Calculated properties

[HSE06] monoclinic La2Fe2O5S2 (space group C2/m): calculated least direct gap = 2.93 eV
[r2SCAN+rVV10] triclinic Rb3GePSe7 (space group P-1): calculated least direct gap = 1.88 eV
[HSE06] Ta2VF12 (space group P-1): calculated least direct gap = 3.09 eV, calculated band gap with spin-orbit coupling = 2.95 eV
[r2SCAN+rVV10] monoclinic C11H13ClF3N3O4S3 (space group Cc): calculated least direct gap = 3.45 eV
[r²SCAN] Rb6Ge2O7 (space group P21/c): calculated least direct gap = 3.61 eV
[HSE06] tetragonal Rb2KCd2Cl7 (space group I4/mmm): calculated least direct gap = 4.56 eV, calculated band gap with spin-orbit coupling = 3.92 eV
[HSE06] orthorhombic Sr2SnS4 (space group Ama2): calculated least direct gap = 3.62 eV, calculated band gap with spin-orbit coupling = 3.58 eV, calculated least direct gap with spin-orbit coupling = 3.58 eV
[HSE06] trigonal KAu3SeS (space group P3m1): calculated least direct gap = 2.38 eV, calculated band gap with spin-orbit coupling = 1.54 eV, calculated least direct gap with spin-orbit coupling = 2.13 eV
[HSE06] trigonal K3PuV2O8 (space group P-3m1): calculated least direct gap = 2.29 eV
[HSE06] KTl2USe4 (space group P2/m): calculated least direct gap = 1.19 eV
[HSE06] MgCo2V2O8 (space group Pm): calculated least direct gap = 3.68 eV
[HSE06] monoclinic TlScGeSe3 (space group P2_1/m): calculated least direct gap = 1.66 eV, calculated band gap with spin-orbit coupling = 1.32 eV, calculated least direct gap with spin-orbit coupling = 1.62 eV
[HSE06] cubic Cs2AgCeBr6 (space group Fm-3m): calculated least direct gap = 4.68 eV
[HSE06] monoclinic C16H8F4N2S2 (space group P2_1/c): calculated least direct gap = 3.93 eV, calculated band gap with spin-orbit coupling = 3.81 eV
[r²SCAN] SiO2 (space group I4/mcm): calculated least direct gap = 6.27 eV [lab value: SiO2 (P42/mnm): optical gap = 8.75 eV (single crystal, 290 K, optical absorption threshold)]
[HSE06] trigonal Cs2GdYO4 (space group P-3m1): calculated least direct gap = 4.34 eV
[HSE06] monoclinic Tl2OsO2F4 (space group C2/m): calculated least direct gap = 2.87 eV, calculated band gap with spin-orbit coupling = 2.71 eV, calculated least direct gap with spin-orbit coupling = 2.82 eV
[GW (G₀W₀@r2SCAN)] Mg2B24C (space group P-4n2): calculated least direct gap = 3.59 eV, quasiparticle weight at valence top = 0.80, quasiparticle weight at conduction bottom = 0.81
[HSE06] HgNi2TeO6 (space group R3): calculated least direct gap = 2.39 eV, calculated band gap with spin-orbit coupling = 2.14 eV
[HSE06] orthorhombic Ce2NSCl2 (space group Pmc2_1): calculated least direct gap = 0.42 eV
[r²SCAN] Rb2Zn2TeO6 (space group C2/m): calculated least direct gap = 2.81 eV, calculated band gap with spin-orbit coupling = 2.77 eV
[HSE06] Na3HPo (space group Pm-3m): calculated least direct gap = 2.96 eV, calculated band gap with spin-orbit coupling = 2.26 eV, calculated least direct gap with spin-orbit coupling = 2.26 eV
[HSE06] triclinic C12H10O16Tb2 (space group P-1) (remark: 4f levels left out): calculated least direct gap = 4.72 eV
[HSE06] C12H14Cl2N4Pd2 (space group P21/c): calculated least direct gap = 2.23 eV, calculated band gap with spin-orbit coupling = 2.00 eV